Simulation summary

CoNiSi4 (space group R-3m), +1% biaxial strain in the (10-10) plane
functional: GFN1-xTB (tight binding)
energy difference ΔE with respect to the unstrained lattice: 1.224 meV per atom
mean biaxial stress (tension positive): 1.381 GPa

PbZnCu2O4 (space group P-3m1)
functional: DFT-PBEsol
enthalpy of formation: -0.72 eV per atom

YIn2N3 (space group P-3m1)
functional: revPBE
second-order elastic constant C13: 70.10 GPa
second-order elastic constant C33: 279.6 GPa
second-order elastic constant C44: 69.02 GPa
ν_H: 0.262
longitudinal sound velocity v_l (polycrystalline): 5.948 km s⁻¹
transverse elastic wave velocity in the polycrystal: 3.379 km s⁻¹

ordered Ga0.25Al0.75P0.5As0.5 (space group Pm), +2.4% [001] uniaxial strain, lateral dimensions fixed
functional: HSE06@PBE
calculated electronic band gap: 1.89 eV

Pb3SiC2 (space group P3m1)
functional: SCAN
remark: doubtful: it includes the strain energy of another functional's geometry
enthalpy of formation: 0.78 eV per atom

Al4TeSe2S (space group P3m1)
functional: PBE+D3(BJ)
frequency of the lowest Γ-point optical mode (negative values denote imaginary frequencies): 22.45 cm^-1

TiAg3 (space group Pm-3m)
functional: DFT-r2SCAN
net magnetic moment μ: 0.57 Bohr magnetons per atom

α-cristobalite silicon(IV) oxide, under uniaxial strain of +2% in the [110] direction
functional: non-SCC DFTB (tight binding)
volume: 13.8 Å³ per atom
measured: unstrained SiO2 (P41212): volume 14.27 Å³/atom (diffraction)

Al3CuNi2 (space group P4mm)
functional: MACE-MPA-0 (machine-learned potential)
second-order elastic constant C44: 100.1 GPa
ν_H: 0.386

SbSe3 (space group P4/mmm)
functional: DFT-PBEsol
frequency of the lowest Γ-point optical mode (negative values denote imaginary frequencies): 39.61 cm^-1

ordered AlP0.5As0.5 (space group P3m1), external pressure of 0.5 GPa
functional: DFT (LDA)
calculated minimum vertical band gap: 1.826 eV

PdCo3Fe4 (space group Im-3m)
functional: DFT-PBE
net magnetic moment μ: 2.07 Bohr magnetons per atom